{"compound": "Ni2SbAs3", "space_group": "Pm", "method": "r²SCAN", "absorption of a small sphere in water (400 to 700 nm) [μm²/μm³]": 9.4, "absorption of a small sphere in water (700 to 1350 nm) [μm²/μm³]": 3.7}
{"compound": "Li10B14O25Cl2", "space_group": "F23", "method": "r²SCAN", "electron effective mass [m_e]": 2.00}
{"compound": "CaIn2S4 (calcium indium sulfide)", "space_group": "Cccm", "method": "r²SCAN", "nearest neighbours (In–S) [Å]": 2.43, "nearest neighbours (Ca–S) [Å]": 3.00}
{"compound": "NiPdPtCu", "space_group": "I-4m2", "method": "r²SCAN", "sizes of spin moments (with spin-orbit coupling, Ni) [μB]": 1.05, "sizes of spin moments (with spin-orbit coupling, Pd) [μB]": 0.22, "sizes of spin moments (with spin-orbit coupling, Pt) [μB]": 0.29, "net spin moment (with spin-orbit coupling) [μB per formula unit]": 1.50}
{"compound": "C15 ZrMo2", "space_group": "Fd-3m", "method": "r²SCAN", "bulk modulus [GPa]": 196, "measured": "bulk modulus 200.4 GPa (longitudinal and transverse sound velocities)"}
{"compound": "Ti4V2In3C3", "space_group": "C2/c", "method": "r²SCAN", "states at the Fermi level per eV per atom of its element (Ti 3d)": 0.67, "states at the Fermi level per eV per atom of its element (V 3d)": 1.13, "states at the Fermi level per eV per atom of its element (In 5s)": 0.014, "states at the Fermi level per eV per atom of its element (In 5p)": 0.10, "states at the Fermi level per eV per atom of its element (C 2p)": 0.030}
{"compound": "La2PdPt3Ge4", "space_group": "P-4m2", "method": "r²SCAN", "volume [Å³/atom]": 19.4}
{"compound": "Ba2PdIrO6", "space_group": "C2/m", "method": "r2SCAN shifted to the HSE06 gap", "refractive index at long wavelengths": 2.40, "electronic permittivity": 5.76, "refractive index at 589 nm": 2.66, "birefringence at long wavelengths": 0.584, "birefringence at 589 nm": 0.987, "onset of direct absorption at 1 per μm [eV]": 1.78}
{"compound": "K3Bi3ZrS8", "space_group": "R-3m", "method": "r2SCAN+rVV10 shifted to the HSE06 gap", "refractive index at long wavelengths": 2.66, "electronic permittivity": 7.06, "refractive index at 589 nm": 2.98, "birefringence at long wavelengths": 0.380, "birefringence at 589 nm": 0.616, "onset of direct absorption at 1 per μm [eV]": 2.83}
{"compound": "Ti2CuGe2", "space_group": "C2/m", "method": "r²SCAN", "permittivity at 633 nm (ε1)": 3.4, "permittivity at 633 nm (ε2)": 18}
{"compound": "Cu5SnGe", "space_group": "P4/mmm", "method": "r²SCAN", "permittivity at 633 nm (ε1)": -4.0, "permittivity at 633 nm (ε2)": 8.2}
{"compound": "Sc5Mg2Ir2In", "space_group": "P4/mbm", "method": "r²SCAN", "states at Fermi level with spin-orbit coupling [per eV per atom]": 0.72}
{"compound": "CaCu3Al5", "space_group": "Cmcm", "method": "r²SCAN", "width of hyperbolic range [eV]": 0.00, "mean interband ε2 from 800 to 2500 nm": 41}
{"compound": "WCrNiIr", "space_group": "Pmmm", "method": "r²SCAN", "theoretical band gap with spin-orbit coupling [eV]": 0.00}
{"compound": "Cs2KNa2ReO6", "space_group": "C2/m", "method": "r²SCAN", "energy above hull [meV/atom]": 48, "cohesive energy [eV/atom]": 4.20, "density [g/cm³]": 4.70, "formation energy with spin-orbit coupling [eV/atom]": -1.786}
{"compound": "Ca2ZnSi2O7", "space_group": "P-421m", "method": "r²SCAN", "electrons per atom (filled shells, Zn 3d)": 9.9, "band centre from the valence band top (filled shells, Zn 3d) [eV]": -3.46, "electrons per atom (filled shells, Si 3p)": 0.9, "band centre from the valence band top (filled shells, Si 3p) [eV]": -3.97, "electrons per atom (filled shells, O 2p)": 5.3, "band centre from the valence band top (filled shells, O 2p) [eV]": -2.44}
{"compound": "Th2OsZn", "space_group": "P2_1/m", "method": "r²SCAN", "interband ε2 (3 eV)": 17, "interband ε2 (5 eV)": 8.6}
{"compound": "Na3U2VSe6", "space_group": "C2/m", "method": "r²SCAN", "electron density of states mass [m_e]": 6.6, "effective density of conduction states at 300 K [per cm³]": 4.2e+20, "distance to the next conduction band of its spin [eV]": 0.42, "distance to the conduction bottom of the other spin [eV]": 0.80, "hole mass [m_e]": 3.6, "hole density of states mass [m_e]": 4.7}
{"compound": "Sr5CaZn4", "space_group": "P4/mmm", "method": "r²SCAN", "formation energy [eV/atom]": -0.13}
{"compound": "NbMoGe4", "space_group": "C2/m", "method": "r²SCAN", "shear modulus [GPa]": 131, "Young's modulus [GPa]": 309, "Poisson ratio": 0.18, "density [g/cm³]": 8.48, "hydrostatic bulk modulus [GPa]": 163, "universal anisotropy index": 0.59}
{"compound": "Sr2Pt3In5", "space_group": "Cmc2_1", "method": "r²SCAN", "resistivity times mean free path along worst axis [×10⁻¹⁶ Ω m²]": 44.6}
{"compound": "La4IrGe", "space_group": "P2_1/m", "method": "r²SCAN", "magnetisation [T]": 0.047, "spin polarisation at Fermi level [%]": 8}
{"compound": "C12H14BiBr5N2", "space_group": "P21", "method": "r2SCAN+rVV10", "electrons per atom (filled shells, N 2p)": 2.7, "band centre from the valence band top (filled shells, N 2p) [eV]": -6.50, "electrons per atom (filled shells, H 1s)": 0.7, "band centre from the valence band top (filled shells, H 1s) [eV]": -6.10, "electrons per atom (filled shells, Bi 6s)": 2.0, "band centre from the valence band top (filled shells, Bi 6s) [eV]": -9.46}
{"compound": "Mg2CuZn", "space_group": "P4/mmm", "method": "r²SCAN", "states at the Fermi level per eV per atom of its element (Cu 3d)": 0.049, "states at the Fermi level per eV per atom of its element (Zn 3d)": 0.004}
{"compound": "CaMo2O5(SeO3)2", "space_group": "P-1", "method": "r2SCAN+rVV10", "hole mass (at 19° from the normal to the ab plane) [m_e]": 2.1, "hole mass (at 20° from b) [m_e]": 2.8, "hole mass (at 8° from the normal to the bc plane) [m_e]": 7.7}
{"compound": "YRh2", "space_group": "P6_3/mmc", "method": "r²SCAN", "colour CIELAB (L*)": 83, "colour CIELAB (a*)": 0.00, "colour CIELAB (b*)": 3, "colour CIELAB (C*)": 3}
{"compound": "Pt6Cu5Ge", "space_group": "Cmmm", "method": "r²SCAN", "absorption of a small sphere in water (400 to 700 nm) [μm²/μm³]": 16, "absorption of a small sphere in water (700 to 1350 nm) [μm²/μm³]": 5.2}
{"compound": "CaCuP", "space_group": "I41md", "method": "r²SCAN", "resistivity times mean free path along worst axis [×10⁻¹⁶ Ω m²]": 63.7}
{"compound": "Mg3Ti3In2", "space_group": "Amm2", "method": "r²SCAN", "magnetisation [T]": 0.32, "spin polarisation at Fermi level [%]": -18}
{"compound": "FeRh2Ir", "space_group": "Cm", "method": "r²SCAN", "states at the Fermi level [per eV per atom]": 0.84}
{"compound": "Li3GaH6", "space_group": "P2_1/c", "method": "r²SCAN", "formation energy [eV/atom]": -0.20}
{"compound": "La2Pt5Zn3", "space_group": "Ibam", "method": "r²SCAN", "reflectance (450 nm) [%]": 52, "reflectance (550 nm) [%]": 53, "reflectance (633 nm) [%]": 54, "reflectance (650 nm) [%]": 54}